Simulation summary

tantalum molybdenum carbide TaMo3C4 [Pm-3m, cubic]; SevenNet-0 (machine-learned potential); volume 10.7 Å³/atom
WSeTe [P-6m2, hexagonal]; PBE+D3(BJ); volume 22.0 Å³/atom
moissanite-6H (carborundum); TPSS; volume 10.4 Å³/atom; vs expt.: volume 10.36 Å³/atom (6-layer polytype, diffraction)
ordered Sn0.5Ge0.5Se2 [P2/m, monoclinic], +2% uniaxial strain along [001]; PBE+D3(BJ); volume 23.9 Å³/atom